Simulation summary

compound; symmetry; system; theory; result; lab value
Sr2TiSnO6; I4/m; +1% biaxial strain in the (001) plane, other dimensions held; DFT-PBEsol; "mean nearest-neighbour (NN) spacing 2.104 angstrom; distance from oxygen to the closest atom in its first coordination shell 1.956 angstrom; maximum distance from O to its first-shell neighbors 2.069 angstrom"; -
WNbCo4; F-43m; -; DFT-PBEsol; "crystal density 11.92 g/cm3; mean nearest-neighbour (NN) spacing 2.458 angstrom; length of lattice vector a 6.586 angstrom; average W-site bond length (16 nearest neighbors) 2.760 angstrom"; -
BaSe; Fm3̄m; on the lattice of SrSe; DFT (LDA); static dielectric constant ε0 12; unstrained BaSe (Fm-3m): static permittivity 10.7
KLaSn2O6; P4/mmm; -; CHGNet 0.3.0 (machine-learned potential); volume per atom 14 Å³/atom; -
CuNi₂O₃; C2/m; -; DFT (LDA); magnetization M 0.1 μB per atom; -
BaHCl; P4/nmm; -; PET-OMAD-S (machine-learned potential); volume per atom 22 Å³/atom; volume 23.29 Å³/atom (diffraction)
Bi₂Se₃; -; 2D sheet; DFT-PBEsol; in-plane ⟨Y2D⟩ 61.60 N/m; -
GaB5N3P3; Amm2; -; rVV10; calculated band gap 0.0 eV; -